Simulation summary

Q: What does r2SCAN give for the CoSb₂Sm (100) surface [P4/nmm] (4.3 Å thick layer) (remark: doubtful)?
A: The surface formation energy is 0.7 J/m².

Task: estimate the r2SCAN result for a substitutional gallium impurity at the antimony site (GaSb) in Ge₂Pd₆Sb [P31m] (1/6 substitution).
Answer: a-axis length 6.975 angstrom, c 3.366 angstrom, average distance from the dopant site to its 9 nearest neighbors 2.598 angstrom and ΔV_atom/V_atom -0.855 %

Q: What does r2SCAN give for marcasite-type N₂Ru (remark: doubtful)?
A: The enthalpy of formation is 0.2 eV atom⁻¹.

Task: estimate the r2SCAN result for Ga₂Pd₆Sc [C2/m].
Answer: enthalpy of formation -0.7 eV atom⁻¹

Task: estimate the r2SCAN result for AgAl₂CuTe₄ [I-4].
Answer: bulk modulus B0 52 GPa

Q: What does MACE-MPA-0 (machine-learned potential) give for a substitutional copper impurity at the zinc site (CuZn) in ordered Mg₀.₂Cd₀.₄Zn₀.₄O [I-4m2] (1/10 substitution)?
A: The substitution energy is 2.3 eV.

Q: What does HSE06 give for the Ga₂PdRu (110) surface [Fm-3m] (8.5 Å thick layer)?
A: The computed band gap is 0.0 eV.

Q: What does LDA give for a (010) film of MoPt2Si2Ge (about 9 Å thick (on the ordered crystal's own axes), with Sn for the outermost Si)?
A: The work function Φ is 4.6 eV.

Q: What does PET-MAD-S 1.6 (machine-learned potential) give for N₂WZr [P-6]?
A: The bulk modulus B0 is 283 GPa.

Q: What does r²SCAN+SOC give for the (110) surface of MgPtPdAl [F-43m] (4.4 Å film)?
A: The near-Fermi-level density of states (DOS, window half-width ≈ 0.2 eV) is 0.421 states/eV per atom.

Q: What does PBE0 give for Cu substituting for Zn in Ca2ZnN2 [I4/mmm] (1 in 5) (remark: doubtful: the k-mesh, or the interpolation on it, may be too coarse)?
A: The computed widest gap in the density of states around EF is 1.521 eV.
In experiments on undoped Ca2ZnN2 (crystalline Ca2ZnN2, I4/mmm), the band gap is 1.6 eV (powder).

Task: estimate the r2SCAN result for ordered CdS₀.₆Se₀.₄ [Cm].
Answer: a-axis length 14.03 angstrom, b-axis lattice constant 4.233 angstrom, c 10.37 angstrom, calculated density 5.061 g/cc, ⟨dNN⟩ 2.569 angstrom and angle between the a and c axes of the conventional cell 119.6 deg

Q: What does HISS give for the MgPb₂S₂Se (11-20) surface [P-3m1] (8.1 Å thick layer)?
A: The valence band maximum below the vacuum level is 5.6 eV.

Q: What does PBEsol give for the (001) surface of AuAg [Imma] (12.1 Å film)?
A: The work function Φ is 4.7 eV.

Q: What does HSE06 give for the (11-20) surface of CoCu2Al [R3m] (5.2 Å film)?
A: The computed band gap is 0.0 eV.

Task: estimate the PBEsol+U result for Ta substituting for Hf in HfGaF5 [C2/c] (1 in 4).
Answer: computed widest gap in the density of states around EF 2.539 eV and computed occupied-unoccupied gap 0.734 eV

Q: What does mTASK give for an ultrathin sheet of ordered PtSe₁.₅Te₀.₅ [C2/m] (thickness of 2 layers)?
A: The E_vac − E_CBM is 4.1 eV.

Task: estimate the MACE-MPA-0 (machine-learned potential) result for ordered Mg₂Sn₀.₅Ge₀.₅O₄ [Cm].
Answer: atomic volume 10 Å³/atom

Task: estimate the vdW-DF3-opt2 result for the (10-10) surface of Cu5Al [P-62m] (15.3 Å film).
Answer: near-Fermi-level density of states (DOS, window half-width ≈ 0.2 eV) 0.348 states/eV per atom

Task: estimate the PBEsol result for a (001) film of RaCrS2 (about 9 Å thick (on the ordered crystal's own axes)).
Answer: a-axis length 4.597 angstrom, ⟨dNN⟩ 2.600 angstrom and thickness d from the bottommost to the topmost atom 6.242 angstrom

Task: estimate the PBEsol+D3 result for the O₄SrTe (010) surface [P2/c] (6.0 Å thick layer).
Answer: E_vac − E_CBM 3.3 eV

Q: What does PBEsol give for ordered Sn₀.₆Si₀.₃Ge₀.₁ [Imm2]?
A: The empirical Vickers hardness estimate is 4.277 GPa, the longitudinal acoustic velocity (polycrystalline average) is 4.256 km s⁻¹, the transverse wave speed cT in a polycrystalline solid is 2.370 km s⁻¹ and the ΘD (elastic) is 256.9 K.

Task: estimate the r2SCAN result for a neutral cobalt vacancy defect (VCo) (next to 6 Co, 1 Cu and 7 Ti) in Co₄CuTi₃ [R-3m] (cell size N_atoms = 32).
Answer: mean radial shift ⟨Δr⟩ of the defect's first neighbours (negative if inward) -0.020 angstrom and maximum host-atom displacement Δr_max 0.115 angstrom

Task: estimate the MS-PBEl result for the BaPt₂Y (110) surface [P4/mmm] (10.1 Å thick layer) (remark: doubtful).
Answer: near-Fermi-level density of states (DOS, window half-width ≈ 0.2 eV) 0.475 states/eV per atom

Q: What does PET-OMat-S (machine-learned potential) give for LaRh₄Sn₆ [I-42m] (remark: without LO-TO splitting)?
A: The ω_max(Γ) is 225 cm⁻¹.

Q: What does PBEsol give for Ir₅TaW₄ [P4/mmm]?
A: The C33 is 604.0 GPa, the C44 is 229.8 GPa, the Poisson's ratio (Hill) is 0.265, the longitudinal acoustic velocity (polycrystalline average) is 5.396 km s⁻¹, the transverse wave speed cT in a polycrystalline solid is 3.053 km s⁻¹ and the ΘD (elastic) is 410.9 K.

Q: What does PET-OMat-S (machine-learned potential) give for CaPd₂Zn₂ [I4/mmm]?
A: The enthalpy of formation is -0.6 eV atom⁻¹.

Q: What does r²SCAN+D3(BJ) give for a neutral native vanadium interstitial in BrCl₅Rb₂V [I4mm] (36 atoms per supercell, pure elements as reference) (remark: doubtful: the run may have ended in a false, metastable or unconverged electronic or spin state)?
A: The E_form is -3.4 eV.

Task: estimate the OFR2 result for MoSeTe [Pnnm].
Answer: electron effective mass m* 0.51 m₀

Q: What does MS-PBEl give for Bi substituting for Sn (next to 6 S) in ZrSnS2Te2 [P3m1] (1 in 8) (remark: doubtful: it includes the strain energy of another functional's geometry)?
A: The substitution energy is 0.6 eV.

Task: estimate the PBEsol+DMFT result for ordered Ta₀.₂₅Nb₀.₇₅W [I4mm].
Answer: maximum long-time d-shell magnetic moment in the paramagnetic phase 0.073 Bohr magnetons, largest instantaneous d-shell magnetic moment 1.718 Bohr magnetons and effective mass enhancement 1.037

Task: estimate the r²SCAN+D3(BJ)-ATM result for Cu2GeS3 [Cm].
Answer: near-Fermi-level density of states (DOS, window half-width ≈ 0.4 eV) 0.100 states/eV per atom